Simulation summary

compound  symmetry  system  functional  remark  result  experimental value
hematophanite-type Pb4Fe3O8Br  -  at 3 GPa  DFT (PBEsol)  -  N(E) within ~0.4 eV of EF 0.407 states/eV per atom; spin polarization near EF -67.06 %; maximum local spin moment 3.498 Bohr magnetons  Pb4Fe3O8Br (P4/mmm) at ambient pressure: ordered moment 4.01 μB (for Fe, 10 K, neutron powder diffraction)
Nb2MnTe4  C2/m  spins up-up-down  r2SCAN meta-GGA  -  N(E) within ~0.4 eV of EF 0.392 states/eV per atom; spin polarization near EF 4.54 %; maximum local spin moment 4.266 Bohr magnetons; energy difference ΔE with respect to the FM-initialised solution 2.043 meV per Mn atom  -
MnCo2Pd9  P4/mmm, #123  on the lattice of MnCo2Ni9  r2SCAN meta-GGA  -  N(E) within ~0.4 eV of EF 0.748 states/eV per atom; spin polarization near EF -31.53 %; Hill-averaged shear modulus GH 185.5 GPa; Young's modulus (Voigt–Reuss–Hill average) 507.4 GPa; elastic stiffness constant C11 761.7 GPa; elastic stiffness constant C12 594.0 GPa  -
Fe2Ru9Cu  P4/mmm  -  PBEsol+SOC  -  N(E) within ~0.4 eV of EF 1.165 states/eV per atom; maximum local spin moment 0.965 Bohr magnetons; largest orbital moment magnitude on any atom 0.036 Bohr magnetons  -
Pt2Si3  P-4c2, #116  -  DFT (PBEsol)  -  N(E) within ~0.4 eV of EF 0.410 states/eV per atom  -
Pd2Si3  P-4c2, #116  -  DFT-LDA  -  N(E) within ~0.4 eV of EF 0.408 states/eV per atom  -
NbRu3O8  C2/m  +2% biaxial strain in the (001) plane  MN15-L  -  N(E) within ~0.4 eV of EF 0.583 states/eV per atom  -
Nb3VPt4Si4  Pm, #6  -  MS0  -  N(E) within ~0.4 eV of EF 0.504 states/eV per atom; spin polarization near EF 5.81 %; maximum local spin moment 1.815 Bohr magnetons  -
Ti4CoNiAl5  Pm, #6  -2% biaxial strain in the (010) plane  DFT-LDA  -  N(E) within ~0.4 eV of EF 0.609 states/eV per atom  -
Ir6Al5Si  Cmmm, #65  on the lattice of Co6Al5Si  HSE06 hybrid DFT  -  N(E) within ~0.4 eV of EF 0.374 states/eV per atom  -
Mn4Pd8MgInBi2  C2/m, #12  -  HSE06 hybrid DFT  -  N(E) within ~0.4 eV of EF 0.275 states/eV per atom; spin polarization near EF -8.69 %; maximum local spin moment 4.533 Bohr magnetons  -
C18H8N4Se2  C2/m, #12  at 1 GPa  rVV10  -  N(E) within ~0.4 eV of EF 0.156 states/eV per atom  -
IrPtNi4Al6  I4mm, #107  -  HSEsol  -  N(E) within ~0.4 eV of EF 0.272 states/eV per atom  -
Nb11Cr  Cmmm, #65  -  DFT (PBEsol)  -  N(E) within ~0.4 eV of EF 1.323 states/eV per atom; Hill-averaged shear modulus GH 26.17 GPa; Young's modulus (Voigt–Reuss–Hill average) 74.99 GPa; νH 0.433; aggregate compressional wave velocity VP 5.018 km/s; aggregate shear-wave velocity VS 1.730 km/s  -
Ba3Sr3Ir3Al2Ga  Cm, #8  +1.6% uniaxial strain along [010]  r2SCAN meta-GGA  -  N(E) within ~0.4 eV of EF 0.771 states/eV per atom; elastic strain energy 1.298 meV/atom; longitudinal stress in uniaxial tension (+) or compression (−) 0.660 GPa  -
Pt5NiAl6  Cmmm  -  r2SCAN meta-GGA  -  N(E) within ~0.4 eV of EF 0.339 states/eV per atom  -
AlGaSnBi2  P4/nmm  -  DFT (PBEsol)  -  N(E) within ~0.4 eV of EF 0.526 states/eV per atom  -
HfW4Se10  P-3m1, #164  -  rSCAN  -  N(E) within ~0.4 eV of EF 0.429 states/eV per atom  -
PdNi6Ag2In3  P3m1  on the lattice of PdNi6Cu2In3  r2SCAN meta-GGA  -  N(E) within ~0.4 eV of EF 0.684 states/eV per atom  -
chromium(III) nitride (CrN)  I4/mmm, #139  -2% uniaxial strain along [100]  DFT-LDA  -  N(E) within ~0.4 eV of EF 0.807 states/eV per atom; maximum local spin moment 1.966 Bohr magnetons  unstrained CrN (orthorhombic antiferromagnetic, Pnma): ordered moment 2.36 μB (for Cr, neutron diffraction)
FeCuGe  Cmcm  on the lattice of FeCuSi  r2SCAN meta-GGA  -  N(E) within ~0.4 eV of EF 0.434 states/eV per atom; maximum local spin moment 2.454 Bohr magnetons  -
Ir3NiSi2  P-4m2, #115  -  vdW-DF-cx  -  N(E) within ~0.4 eV of EF 0.626 states/eV per atom  -
CoCuO4  I41md, #109  -  DFT (PBEsol)  -  N(E) within ~0.4 eV of EF 0.688 states/eV per atom; spin polarization near EF -22.18 %; maximum local spin moment 0.913 Bohr magnetons  -
Ru2VO6  Cmmm, #65  -  HSEsol  -  N(E) within ~0.4 eV of EF 0.232 states/eV per atom  -
ReW3S7Te  P3m1, #156  -  r2SCAN meta-GGA  doubtful  N(E) within ~0.4 eV of EF 0.279 states/eV per atom; spin polarization near EF 18.66 %; maximum local spin moment 0.536 Bohr magnetons  -
InB7P6As2  P3m1  -1.6% biaxial strain in the (0001) plane  rev-vdW-DF2  -  N(E) within ~0.4 eV of EF 0.108 states/eV per atom; elastic strain energy 7.996 meV/atom; average in-plane stress (tensile positive) -5.909 GPa  -
TaW3Se8  Imm2  +0.5% uniaxial strain along [100]  r2SCAN+D3(BJ)  -  N(E) within ~0.4 eV of EF 0.252 states/eV per atom; elastic strain energy 0.252 meV/atom; longitudinal stress in uniaxial tension (+) or compression (−) 0.892 GPa  -
LuSe5  Cmcm, #63  on the lattice of ScSe5  optB88-vdW  -  N(E) within ~0.4 eV of EF 0.376 states/eV per atom  -
Zr3TaV8  R3m, #160  -  HSE06 hybrid DFT  -  N(E) within ~0.4 eV of EF 1.206 states/eV per atom  -
InSbSe4  P-1, #2  -  HISS  -  N(E) within ~0.4 eV of EF 0.268 states/eV per atom  -
GaMnIr2  P4/mmm, #123  spins parallel  DFT (PBEsol)  -  N(E) within ~0.4 eV of EF 0.429 states/eV per atom; maximum local spin moment 3.371 Bohr magnetons  -
Mo3VS8  P-6m2, #187  -  rev-vdW-DF2  -  N(E) within ~0.4 eV of EF 0.178 states/eV per atom; spin polarization near EF -14.17 %; maximum local spin moment 0.646 Bohr magnetons  -